Benchmark for CaCu2Ge2 (I4/mmm)

### Lattice constant c
| source | value | notes |
|---|---|---|
| r2SCAN meta-GGA | 10.15 Å | calculated |
| DFT (PBEsol) | 10.09 Å | calculated |
| experiment | 10.23 Å | - |

### Lattice constant a
| source | value | notes |
|---|---|---|
| r2SCAN meta-GGA | 4.12 Å | calculated |
| DFT (PBEsol) | 4.098 Å | calculated |
| experiment | 4.14 Å | - |
| experiment | 4.139 Å | ThCr2Si2 type |